Calculated properties

1. inverse Heusler Mn2CoGe (F-43m): SCAN (remark: doubtful) computed band gap Eg 0.0 eV
2. trigonal HfSnS2Se2 (P3m1), +2% biaxial strain in (0001), no Poisson relaxation: GW (G0W0 from PBE) computed band gap Eg 1.0 eV
3. tetragonal Sc-V-Zn compound ScVZn2 (P4/mmm), antiferromagnetic order between adjacent (001) planes: DFT-LDA computed band gap Eg 0.0 eV
4. cubic BaFBr (F-43m), 4 GPa: HSE06@PBE computed band gap Eg 7.4 eV [observed: BaFBr (P4/nmm) at ambient pressure: optical gap = 7.6 eV (excitation spectrum threshold)]
5. monoclinic bismuth antimonide (BiSb) (P2/c), biaxial ε∥ = +1%, (001) plane: mBJ computed band gap Eg 0.0 eV
6. monoclinic ordered Sc0.875Al0.125N (C2/m), +2.4% strain along the [100] axis, no transverse cell relaxation: GGA-PBEsol (remark: doubtful: the gap is so narrow that the bands may be crossed or inverted) computed band gap Eg 0.0 eV
7. tetragonal ordered Ga0.5Al0.5N (P4/mmm), -1% uniaxial deformation along [001]: GW (G0W0 from PBE) computed band gap Eg 1.8 eV
8. monoclinic ordered Ge0.1Si0.9 (Cm), +2% strain along the [010] axis, no transverse cell relaxation: LAK computed band gap Eg 1.0 eV
9. BiSb3SeTe5 (Cm): r2SCAN+rVV10 (remark: doubtful: the gap is so narrow that the bands may be crossed or inverted) computed band gap Eg 0.1 eV
10. tetragonal ordered SrTi0.5Zr0.5O3 (P4/mmm): GGA-PBEsol computed band gap Eg 1.8 eV
11. hexagonal niobium carbide (Nb3C2) (P63/mmc), at the lattice parameters of Zr3C2: GGA-PBEsol computed band gap Eg 0.0 eV
12. tetragonal Co-Fe-Pt compound Co4FePt3 (I4/mmm), biaxial ε∥ = +3%, (001) plane: GGA-PBE computed band gap Eg 0.0 eV
13. CsNa5S6 (Amm2): DFT-LDA computed band gap Eg 0.7 eV
14. tetragonal yttrium scandium indium nitride (YSc2InN4) (P4mm): r²SCAN computed band gap Eg 0.8 eV
15. trigonal titanium molybdenum nitride (TiMoN2) (P3m1), -3% biaxial strain in (0001), no Poisson relaxation: GGA-PBE computed band gap Eg 0.0 eV
16. trigonal Bi5SbTe6 (P3m1): HSE06@PBE (remark: doubtful: the gap is so narrow that the bands may be crossed or inverted) computed band gap Eg 0.1 eV
17. orthorhombic platinum germanide (PtGe2) (Pnnm), biaxial ε∥ = -2%, (001) plane: GGA-PBEsol computed band gap Eg 0.0 eV [observed: unstrained PtGe2 (Pnnm): band gap = 0 eV (metallic, no gap)]
18. HfPtSi (Pnma), +0.5% biaxial strain in the (001) plane: r²SCAN computed band gap Eg 0.0 eV
19. CdPbSTe (R3m), on the lattice of CdSnSTe: HSE computed band gap Eg 0.8 eV
20. 2H-SiC (P63mc): GGA-PBE computed band gap Eg 2.3 eV [observed: band gap = 3.2 eV (2H)]
21. monoclinic In2NbSbO8 (Cm): r²SCAN computed band gap Eg 2.6 eV
22. orthorhombic PbSi3C2Ge2 (Cmm2), 5 GPa: TPSS computed band gap Eg 0.0 eV
23. h-BN, initial structure: P63/mmc: HSE06@PBE computed band gap Eg 4.8 eV [observed: band gap = 6.4 eV (hexagonal, approximate)]
24. orthorhombic ordered Hf0.5Ti0.5Si (Pmm2): AM05 computed band gap Eg 0.0 eV
25. InAl3N4 (P3m1), at 5 GPa: PBE0@PBE computed band gap Eg 3.3 eV
26. trigonal gallium aluminum arsenide (Ga2AlAs3) (P3m1), biaxial ε∥ = -2.4%, (10-10) plane: HSE computed band gap Eg 1.4 eV
27. BaSrHfTiO6 (F-43m): HSE computed band gap Eg 4.0 eV
28. HfSnSSe3, sheet: LDA (VWN) computed band gap Eg 0.0 eV
29. orthorhombic ordered Ba0.5Sr0.5ZrO3 (Pmm2): GGA-PBE computed band gap Eg 3.1 eV
30. monoclinic manganese bromide (MnBr2) (C2/m): HSE computed band gap Eg 4.4 eV [observed: MnBr2 (P-3m1): band gap = 5.1 eV (film, 2 layers, 1.7 K, scanning tunnelling spectroscopy)]
31. trigonal Ti3Se4Te2 (P-3m1): LAK computed band gap Eg 0.0 eV
32. orthorhombic tantalum iridium oxide (TaIrO4) (Cmmm), at the lattice parameters of TaNbO4: GGA-PBE computed band gap Eg 0.0 eV